DFT results

formula & symmetry & system & measured & functional & remark & result \\
\hline
Ag$_{2}$CO$_{3}$ & No. 11 & - & - & LAK & doubtful & harmonic mean of the directional hole effective masses 1.276 m₀ \\
CuSnGeO$_{5}$ & No. 15 & - & - & DFT-r2SCAN & - & atomic volume 12 Å3/atom \\
MgCdCoAs$_{2}$O$_{8}$ & No. 1 & (001) biaxial strain, ε = +1.6% & - & DFT-r2SCAN & - & net spin moment 0.2 μB/atom \\
Nb$_{4}$Si$_{3}$ & No. 139 & - & - & DFT-PBEsol & - & atomic volume 16 Å3/atom \\
PdCoFe$_{4}$ & No. 123 & - & - & EAM (force field) & doubtful: it relaxed to a cell whose proportions differ from the given one's by over 8% & VRH shear modulus G 68.69 GPa; Young's modulus (Voigt–Reuss–Hill average) 183.2 GPa; Poisson's ratio (Hill) 0.334; longitudinal sound velocity v$_{l}$ (polycrystalline) 5.530 km/s; v$_{t}$ (polycrystal) 2.763 km/s; Debye temperature derived from elastic moduli 403.6 K \\
CuIn$_{2}$AsSe$_{2}$ & No. 119 & - & - & DFT-PBEsol & - & ΔE$_{f}$ -0.3 eV/atom \\
ordered In$_{0.5}$Al$_{0.5}$BN$_{2}$ & No. 156 & - & - & GW (G0W0 from r2SCAN) & - & theoretical electronic band gap 2.1 eV \\
C4H10Br2CuN10 & P-1 & at 8 GPa & C4H10Br2CuN10 (P-1): a = 5.222, b = 6.508, c = 9.117 Å (295 K, X-ray powder diffraction, on the paper's own axes) & r2SCAN+D3(BJ) & - & a-axis length 4.730 Å; lattice parameter b 5.924 Å; unit cell dimension c 8.642 Å; ρ$_{calc}$ 3.030 g/cc; mean distance to the closest neighbouring atom 1.272 Å; minimum distance from H to its nearest neighbors 1.021 Å \\